Computed values

We ran PBE on HfN (F-43m) and found that its V/N is 14.8 Å3/atom. As measured, HfN (Fm-3m) has a volume of 11.53 Å³/atom (diffraction).